crystal & space group & system & functional & computed minimum direct band gap [eV] & experiment \\
\hline
fluorite zirconium(IV) oxide & - & - & PBEsol+SOC & 3.745 & ZrO2 (monoclinic, P21/c): smallest direct gap = 5.3 eV (electron energy loss spectroscopy) \\
tetragonal silicon(IV) sulfide & I-42d & - & GW (G0W0 from LDA) & 4.189 & - \\
Ba1 Hf1 O6 Sr1 Ti1 & Pmmm & - & DFT (PBE) & 2.503 & - \\
Ga1 N6 Sc3 Y2 & R3 & on the lattice of Sc3In2GaN6 & hybrid DFT (HSE06) & 4.182 & - \\
LaScAl2O6 & I-42m & - & DFT (LDA) & 2.932 & - \\
Cd1 Ge1 O6 Ti2 & R3 & - & DFT (PBE) & 1.852 & - \\
Hf1 O6 Sn1 Zn2 & R3 & - & HSE06@PBE & 4.277 & - \\
Al2PAs & P-4m2 & on the lattice of Ga2PAs & DFT (PBEsol) & 1.308 & - \\
Ge1 O4 Si1 & Fmmm & - & r2SCANh & 5.312 & - \\
Al7 Ga1 P8 & Pm & +2% uniaxial strain along [010] & optB88-vdW & 1.635 & - \\
I4 Mg1 Sr1 & R-3m & - & HSE06@PBE & 3.078 & - \\
O5 Ta1 V1 & Pm & - & DFT (LDA) & 1.255 & - \\